According to revTPSS, D022 Ni3V has a magnetic moment of 0.0 μ_B/atom. At the r2SCAN meta-GGA level, trigonal Ga2Ni2Si (#164) shows a density ρ of 7.27 g/cm³, an energy relative to competing phases of 22 meV atom⁻¹, an E_coh per atom of 4.33 eV/atom and a DOS at EF of 0.24 per eV per atom. At the r2SCAN+U level, triclinic FeO6S2 (#2) shows a density ρ of 2.76 g/cm³ and an energy relative to competing phases of 71 meV atom⁻¹. According to HSE06 hybrid DFT, rhombohedral FeLa2LiO6 (#148) has a calculated E_gap of 2.8 eV. According to r2SCAN meta-GGA, the (110) surface of Th2CN (P4/mmm) has a work function of 1.8 eV. According to r2SCANh, monoclinic Ge2O7Sr3 (#14) (remark: without LO-TO splitting) has a highest-frequency Γ mode without LO–TO splitting of 837 cm-1. At the r2SCAN+rVV10 level, triclinic KNdO8S2 (#2) shows a volume of 13 Å³/atom. Experimentally, KNdO8S2 (P-1) has a volume of 13.70 Å³/atom (diffraction). According to the bands' velocities (r2SCAN, with PBEsol's spin-orbit correction), tetragonal HfPt6Y (#123) has a plasma frequency ωp (r²SCAN, with any spin-orbit correction) of 3.48 eV.